Within PBE, ScIn3N4 in #221 (under uniaxial strain of -2.4% in the [111] direction) is found to have an E(ε) − E(0) of 6.889 meV atom⁻¹ and a uniaxial tensile stress (negative in compression) of -7.042 GPa. Measurements on unstrained Cu2ZnSnSe4 (I-42m) find a volume of 22.93 Å³/atom (diffraction). Within PBEsol, stannite copper zinc tin selenide (+3% isotropic strain within the (001) plane) is found to have an atomic volume of 24 A^3/atom. Within PBE, L12 Pt3Ga is found to have a bulk modulus K of 216 GPa. Pb3SnTi2O9 in #65 was studied in r²SCAN (remark: doubtful), where its directional harmonic mean hole mass ⟨1/m_h*⟩⁻¹ equals 0.522 m_0.